Calculated properties

Experiment gives Sn (Fd-3m) a band gap of 0.0 eV (α, 300 K). Calculations on α-Sn [Fd-3m] with PBEsol0 yield a calculated E_gap of 0.50 eV. Calculations on Al6Ti5Rh [P4/mmm, tetragonal] with MACE-MPA-0 (machine-learned potential) (remark: without LO-TO splitting) yield a maximum zone-center phonon frequency (no LO-TO splitting) of 327 cm⁻¹. With GFN1-xTB (tight binding), we obtain for Ge3Si5 [Cmm2] (+1.6% uniaxial strain along [010]) a frequency of the lowest Γ-point optical mode (negative values denote imaginary frequencies) of 74.79 cm⁻¹. With GFN1-xTB (tight binding), we obtain for BN (boron nitride) [Fmm2, orthorhombic] ((010) in-plane biaxial strain of -3.6%) a strain energy of 90.01 meV/atom and an average of the two in-plane principal stresses (tension taken as positive) of -47.11 GPa. Calculations on Ti2HfC3 [C2/m, monoclinic] (uniaxial [100] strain of -1%) with PBE yield a maximum first-shell bond length around titanium of 2.246 Å and an average transverse strain of 0.229 %. Calculations on Bi2Sb4SeTe8 [Cm, monoclinic] ((100) in-plane biaxial strain of +1.5%) with PBE+D3(BJ) (remark: doubtful: the gap is so narrow that the bands may be crossed or inverted) yield a calculated E_gap of 0.14 eV. Calculations on Hg3SeTe2 [I-4m2] (on the lattice of Cd3SeTe2) with PBEsol yield a mean NN distance of 2.733 Å and an avg. NN distance at the Hg site (4 neighbors) of 2.752 Å. With PBEsol, we obtain for GaBNSb [P3m1, trigonal] a length of lattice vector a of 3.446 Å, a length of lattice vector c of 5.833 Å, a mass density of 5.986 g/cc, a mean NN distance of 1.856 Å, a minimum first-shell distance around B of 1.555 Å and a maximum first-shell bond length around boron of 1.555 Å. Calculations on cubic perovskite PZO with MACE-MPA-0+D3(BJ) (machine-learned potential) yield a formation energy of -2.59 eV atom⁻¹. With r2SCAN, we obtain for SrCu2O2 [I41/amd] (-2% biaxial strain in the (110) plane) a cell volume per atom of 14.5 Å³ per atom. With LDA, we obtain for Pb3Ge8C [Pm, monoclinic] a formation energy of 0.36 eV atom⁻¹. With PBEsol, we obtain for Ga2BiLaO6 [P-3m1, trigonal] a hole effective mass mh* harmonically averaged over directions of 2.323 m₀. Calculations on SnCu4Mg [F-43m, cubic] with r2SCAN yield an electronic density of states near the Fermi level (within about 0.2 eV) of 0.143 states/eV per atom. With LDA, we obtain for hcp copper ((0001) in-plane biaxial strain of -2%) an electronic density of states near the Fermi level (within about 0.2 eV) of 0.310 states/eV per atom, an average vF of 10.40 10⁵ m/s, a strain energy of 10.91 meV/atom and an average of the two in-plane principal stresses (tension taken as positive) of -8.447 GPa. Calculations on AlGaSb2 [R3m, rhombohedral] ((0001) in-plane biaxial strain of +1%) with PBE (remark: without LO-TO splitting) yield a maximum zone-center phonon frequency (no LO-TO splitting) of 304 cm⁻¹. Calculations on Mo3WSe6Te2 [P3m1, trigonal] (uniaxial [1-100] strain of -1%) with rev-vdW-DF2 yield a hole effective mass mh* harmonically averaged over directions of 1.335 m₀, a strain energy of 1.146 meV/atom and a uniaxial stress σ (positive in tension) of -1.617 GPa. With MS2, we obtain for Mg2Cd2S3Se [Pmm2, orthorhombic] a hole effective mass mh* harmonically averaged over directions of 0.562 m₀. With r2SCAN, we obtain for GeSiO4 [P2, monoclinic] (uniaxial [001] strain of -0.5%) a static dielectric constant of 5.2. Measurements on unstrained TaCu2KSe4 (Ama2) find a volume of 25.52 Å³/atom (diffraction). With r2SCAN, we obtain for TaCu2KSe4 [Ama2, orthorhombic] ((010) in-plane biaxial strain of +1%) a cell volume per atom of 26.6 Å³ per atom. Calculations on GeTiO3 [Amm2, orthorhombic] (at p = 16 GPa) with WC yield a calculated E_gap of 1.68 eV. In the lab, BaTiO3 (P4mm) shows a volume of 12.86 Å³/atom (diffraction). Calculations on tetragonal perovskite BTO with PET-OMAD-S (machine-learned potential) yield a cell volume per atom of 12.7 Å³ per atom. With PET-OMAD-S (machine-learned potential), we obtain for chalcopyrite CuGaTe2 [I-42d] (+1.6% biaxial strain in the (001) plane) a frequency of the lowest Γ-point optical mode (negative values denote imaginary frequencies) of 51.16 cm⁻¹. With PBEsol, we obtain for HfZrSe4 [P-4m2] a cell volume per atom of 23.3 Å³ per atom. Calculations on Al2GaAsSb2 [P3m1, trigonal] with AM05 yield an electron band mass of 0.10 m₀.